ordered PbS0.5Te0.5 (No. 156) | DFT-LDA (remark: doubtful: the gap is so narrow that the bands may be crossed or inverted) | computed minimum vertical band gap: 0.445 eV
ZrTe5 (zirconium pentatelluride), V_{Te} (q = 0) (next to 4 Te and 2 Zr) in a sheet, 36-atom cell | GGA-PBE (remark: doubtful) | work function Φ: 4.5 eV
TaNbWSe4S2 (Cm) | r2SCAN+D3(BJ)-ATM (remark: doubtful: the average over energy may be far from the value at the Fermi level itself, and can even change the other way) | electronic density of states near the Fermi level (within about 0.4 eV): 0.315 states/eV per atom
ordered Cd0.25Hg0.375Zn0.375S (No. 156) | MACE-MPA-0 (machine-learned potential) | bulk modulus: 54 GPa
rock-salt sodium fluoride(001) surface (No. 225), 11.3 Å film | HSE06@PBE | ionisation energy: 8.7 eV
ordered Na0.5K0.5Cl (No. 166), V_{K} (q = 0), 28-atom cell, from the pure elements | SevenNet-l3i5 (machine-learned potential) | defect formation enthalpy ΔH_f: 3.8 eV
Zn2SSe (R3m), (11-20) surface, 7.8 Å film | GGA-PBEsol | computed band gap E_g: 2.2 eV
zinc-blende CdTe (F-43m), (110) surface, 9.2 Å film | GGA-PBEsol | ionisation energy: 5.3 eV [measured: ionisation energy = 5.78 eV ((110) face)]
GeSi2N4 (Imma), neutral Si vacancy (4-fold site), 56-atom cell | r²SCAN | avg. 1NN radial relaxation around the defect (+ outward, − inward): 0.234 angstrom | max. displacement of host atoms: 0.260 angstrom
bulk Janus 2H-MoSSe, Mo_{S} (q = 0), 24-atom cell | HSE | computed largest energy gap near the Fermi level: 0.842 eV | computed highest occupied to lowest unoccupied eigenvalue gap: 0.842 eV | net spin magnetisation per cell: 2 μ_B | largest local magnetic moment (spin contribution): 2.120 μ_B [measured: MoSSe (P3m1): optical gap = 1.78 eV (film, 1 layer, 0 K, photoluminescence of the neutral exciton)]
ordered Sn0.5Ge0.5Sb2Te4 (No. 10), two-dimensional structure, 1 layer | HSE06@PBE | computed minimum vertical band gap: 1.017 eV
Hf4CN (Cmmm), (100) surface, 11.3 Å film | GGA-PBEsol | work function Φ: 3.6 eV
BeCoNiGe (No. 216) | GGA-PBE | electronic density of states near the Fermi level (within about 0.2 eV): 0.584 states/eV per atom | ⟨v_F⟩: 3.968 10⁵ m/s | spin polarization near E_F: -20.27 % | largest local magnetic moment (spin contribution): 0.586 μ_B
AgGaSeTe (No. 9) | GLLB-SC | computed band gap E_g: 0.9 eV
cubic silver oxide(111) surface (No. 224), 10.9 Å film | r²SCAN | electron affinity (EA): 4.5 eV
CrFeAs2 (No. 26) | SevenNet-l3i5 (machine-learned potential) (remark: doubtful: it relaxed to a cell whose proportions differ from the given one's by over 8%) | bulk modulus: 143 GPa
monoclinic ZrO2 (P21/c), (010) surface, 5.2 Å film | GGA-PBE | E_surf: 2.1 J/m2 [measured: ZrO2 (monoclinic, P21/c): mean surface energy = 2.9 J/m² (surface enthalpy, hydrated surface, averaged over facets, calorimetry on nanoparticles)]
ordered GaTe0.25Se0.125S0.625 (No. 156) | r2SCAN+D4 (remark: doubtful: it includes the strain energy of another functional's geometry) | enthalpy of formation: -0.6 eV per atom
PtSSe (No. 164), two-dimensional structure, 4 layers | GGA-PBE | ionisation energy: 4.5 eV
La2NiSi3(11-20) surface (No. 187), 4.0 Å film | DFT-LDA | work function Φ: 4.0 eV
ordered In0.5Al0.5P(11-20) surface (No. 160), 8.0 Å film | r2SCAN+rVV10 | ionisation energy: 5.7 eV
211 MAX phase vanadium aluminum carbide | r²SCAN | electronic density of states near the Fermi level (within about 0.4 eV): 0.539 states/eV per atom
Sc2InN3 (I4/mmm), neutral Sc vacancy, 30-atom cell | GGA-PBEsol (remark: doubtful: the moment doesn't fit the electron count, so bands are partly filled on this k-mesh) | net spin magnetisation per cell: 1.683 μ_B | largest local magnetic moment (spin contribution): 0.175 μ_B
Sn3Se2S4 (No. 2) | HSE06@PBE | computed band gap E_g: 1.8 eV